DFT results

formula, space group, measured, method, remark, result
RhPSe, Pca21, -, r2SCAN meta-GGA, -, CBM effective mass 0.45 mₑ
tetragonal Cu₂GeTe₄, "I4̄2m, tetragonal", -, r2SCAN+rVV10, -, interband ε2 at 3 eV 8.0; interband ε2 at 5 eV 10
rhombohedral Al₆La₂NiSi₄, "R3̄m, rhombohedral", -, r2SCAN meta-GGA, -, dip position in the reflection spectrum 560 nm; reflectance at the dip 45 %
monoclinic Ba₂O₆PdTe, "C2/m, monoclinic", -, r2SCAN meta-GGA, -, nearest-neighbour Te–O distance 1.93 Å; nearest-neighbour Pd–O distance 2.19 Å; nearest-neighbour Ba–O distance 2.65 Å
rhombohedral AgSe₂Y, "R3̄m, rhombohedral", -, r2SCAN+rVV10 shifted to the HSE06 gap, -, calculated offset of the absorption onset above the band gap 0.92 eV; direct absorption onset at α = 10 μm⁻¹ 3.55 eV; α_direct at λ = 589 nm 0.00 per μm; η_max of an ideal 0.5 μm thick solar cell (direct transitions only) 2.4 %
monoclinic Ag₃Se₂Te, "C2/m, monoclinic", -, r2SCAN+rVV10, -, g(EF) 0.31 per eV per atom
tetragonal AuCoHf₄, "P4/mmm, tetragonal", -, r2SCAN meta-GGA, -, single-crystal elastic constant C11 238 GPa; single-crystal elastic constant C12 63.1 GPa; single-crystal elastic constant C13 115 GPa; single-crystal elastic constant C33 171 GPa; single-crystal elastic constant C44 80.5 GPa; single-crystal elastic constant C66 57.3 GPa
triclinic C₄H₇ONICl, "P1̄, triclinic", "volume 12.05 Å³/atom (110 K, diffraction)", r2SCAN+rVV10, -, V/N 12 Å3/atom
monoclinic Ag₂FeNpO₆, "C2/m, monoclinic", -, r2SCAN+U, -, effective mass of holes at 16° to the bc-plane normal 2.7 mₑ; hole band mass in a direction inclined at 16° to [001] 3.4 mₑ; b-axis hole effective mass 3.7 mₑ
LiTl4Np3Te8, R-3m, -, r2SCAN+rVV10, -, lithium electric field gradient (Vzz) 0.00 ×10²¹ V/m²
monoclinic Cl₃HoNSm, "C2/m, monoclinic", -, HSE06 hybrid DFT, 4f levels left out, calculated direct gap Eg^dir 3.88 eV
trigonal CaClPSr, "P3m1, trigonal", -, r2SCAN+rVV10 shifted to the HSE06 gap, -, direct absorption onset at α = 1 μm⁻¹ 2.79 eV; calculated offset of the absorption onset above the band gap 0.06 eV; direct absorption onset at α = 10 μm⁻¹ 2.98 eV; α_direct at λ = 589 nm 0.00 per μm; η_max of an ideal 0.5 μm thick solar cell (direct transitions only) 7.0 %